Simulation summary

CuO [C2/c] | r2SCAN+U | modulus of rigidity: 46 GPa | Young's modulus (Y): 127 GPa
Ni3Mo2N4 [P-1] | r²SCAN (remark: the magnetic order is undecided) | total magnetic moment per atom: 0.0 μ_B/atom
As8 Fe1 Ni3 [P2/m, monoclinic] | r²SCAN | modulus of rigidity: 78 GPa | Young's modulus (Y): 192 GPa
Fr2Nd2MgCdPo6 [P3m1] | r2SCAN+rVV10 | bulk modulus B0: 28 GPa
Co1 Cr1 Si4 Th1 Y1 [Pmmn, orthorhombic], (012) facet | r²SCAN | E_vac − EF: 3.0 eV
Tc1 Ti1 [Pm-3m, cubic] | r²SCAN | bulk modulus B0: 217 GPa
B1 Mo4 [P4/mmm, tetragonal] | r²SCAN | formation energy per atom: 0.1 eV atom⁻¹
alpha-Sr2VO4 [I4/mmm] | HSE | calculated smallest direct gap: 2.63 eV | D_calc: 5.20 g/cm3 | energy relative to competing phases: -16 meV/atom; vs measured: Sr2VO4 (I4/mmm): band gap 0.2 eV (film, optical conductivity)
trizinc diphosphate [P-1, triclinic] | r²SCAN | D_calc: 4.45 g/cm3 | energy relative to competing phases: 11 meV/atom | cohesive energy Ec: 4.73 eV atom⁻¹; vs measured: Zn3(PO4)2 (monoclinic, C2/c): density 3.83 g/cm³
Mn7Ti4O18 [P3] | r2SCAN+U | D_calc: 4.54 g/cm3 | energy relative to competing phases: 110 meV/atom
germanium(IV) oxide [Fd-3m, cubic] | a fit to the RPA's screening (on r2SCAN's bands) | range-separation parameter μ: 1.46 Å⁻¹
Al4 Cr4 Nb1 V3 [P-3m1, trigonal], double counting: fixed, bands: r2scan, kelvin: 600 | r2SCAN+DMFT at 600 K with a fixed double counting, paramagnetic | calculated paramagnetic-phase band gap from dynamical mean-field theory: 0.0 eV | equal-time local moment from DMFT: 2.66 μ_B
Cu1 Lu3 O6 [P-1, triclinic] | r2SCAN+U | calculated electronic band gap: 0.6 eV
TaNb2Se5 [P21/m], no spin | r2SCAN+rVV10 | D_calc: 7.53 g/cm3 | cohesive energy Ec: 5.42 eV atom⁻¹ | electronic density of states at the Fermi level N(EF): 0.73 per eV per atom
Mn22SnB6 [Fm-3m], (100) surface | r²SCAN | γ_surf: 2.1 J m-2
Ba3Sr2Pb2Te4 [R-3m] | optB86b-vdW | D_calc: 5.83 g/cm3 | energy relative to competing phases: 37 meV/atom | electronic density of states at the Fermi level N(EF): 0.04 per eV per atom
As2 Mg1 Se6 Zr1 [Pc, monoclinic] | r2SCAN+rVV10 | D_calc: 5.09 g/cm3 | energy relative to competing phases: 34 meV/atom | cohesive energy Ec: 3.82 eV atom⁻¹
CaMnBeP2 [P21/m] | r²SCAN | D_calc: 3.10 g/cm3 | energy relative to competing phases: 31 meV/atom | cohesive energy Ec: 4.07 eV atom⁻¹
Ga2 O1 Sc6 [Fm-3m, cubic] | GGA-PBEsol | D_calc: 4.35 g/cm3 | energy relative to competing phases: 44 meV/atom | electronic density of states at the Fermi level N(EF): 0.83 per eV per atom
ordered Ta0.25Nb0.75Mn2Sn [Pm-3m, cubic], (310) facet | r²SCAN | γ_surf: 1.6 J m-2
Y5P4 [I4/m] | HSE | total magnetic moment per atom: 0.0 μ_B/atom
Co3 Mn1 Se4 [P-4m2, tetragonal] | r2SCAN+rVV10 | average volume per atom: 22 Å³/atom
Zn3Sb2As4 [P21] | r²SCAN | D_calc: 5.43 g/cm3 | energy relative to competing phases: 3 meV/atom | cohesive energy Ec: 2.51 eV atom⁻¹
F2 O1 Pt1 [Cmmm, orthorhombic] | r2SCAN+rVV10 | average volume per atom: 15 Å³/atom
Al4 As2 Se3 [C2, monoclinic] | r2SCAN+rVV10 | calculated smallest direct gap: 2.15 eV
Ge3WN4 [P-1] | r²SCAN | average volume per atom: 14 Å³/atom
Rh3 V5 [P-4m2, tetragonal] | r²SCAN | modulus of rigidity: 90 GPa | Young's modulus (Y): 240 GPa
CdFe2OTe3 [Pmc21] | r²SCAN | modulus of rigidity: 8 GPa | Young's modulus (Y): 23 GPa
Cr1 Rh2 Ru2 [R-3m, rhombohedral] | r²SCAN | formation energy per atom: 0.0 eV atom⁻¹
Au1 Ba2 Bi1 [Fm-3m, cubic] | r2SCAN+rVV10 | total magnetic moment per atom: 0.0 μ_B/atom
Co1 In1 Sn2 [P4/nmm, tetragonal] | r²SCAN | D_calc: 7.93 g/cm3 | energy relative to competing phases: 74 meV/atom | cohesive energy Ec: 3.34 eV atom⁻¹ | electronic density of states at the Fermi level N(EF): 0.64 per eV per atom
Al1 I1 Na2 O6 [R3, rhombohedral] | r2SCAN+rVV10 | formation energy per atom: -1.7 eV atom⁻¹